Calculated properties

CaRhPdGe2 [I-4m2] was studied in HSE06, where its atomic volume equals 18.1 Å3/atom.
Cl₆CsI [R3̄, no. 148] (-4.5% isotropic strain within the (0001) plane) was studied in HSE06, where its E_onset (α = 10 μm⁻¹) equals 3.345 eV, its RI at 589 nm equals 2.215, its extinction coefficient at 589 nm equals 0.000, its RI at 193 nm equals 0.536 and its extinction coefficient at 193 nm equals 1.791.
BaGeNa₂SSe₃ [Cm, no. 8] (+1% isotropic strain within the (001) plane) was studied in r2SCAN, where its directional harmonic mean hole mass ⟨1/mh*⟩⁻¹ equals 1.077 m_0, its E_strained − E_unstrained equals 0.730 meV atom⁻¹ and its average of the two in-plane principal stresses (tension taken as positive) equals 0.564 GPa.
InCdTiCl6 [P312] was studied in PBEsol0, where its net spin moment equals 0.11 μB per atom.
Within SevenNet-l3i5 (machine-learned potential), Cu2InGaO4 [R-3m] is found to have a GH of 42.83 GPa, a Hill-averaged Young's modulus of 116.7 GPa, a stiffness matrix element C11 of 175.2 GPa, a stiffness matrix element C12 of 90.65 GPa, a stiffness matrix element C13 of 107.5 GPa and a stiffness matrix element C33 of 395.4 GPa.
Within PET-OMat-S (machine-learned potential), GaInPt [P4/nmm, no. 129] is found to have an atomic volume of 20.3 Å3/atom.
Within LDA, C6H11NS5 [P1] (remark: doubtful: it includes the strain energy of another functional's geometry) is found to have an E_form of -0.13 eV per atom.
In experiments on O2Si (C2/c), the volume is 12.67 Å³/atom (298 K, diffraction). moganite (O₂Si) was studied in PBEsol, where its atomic volume equals 13.0 Å3/atom.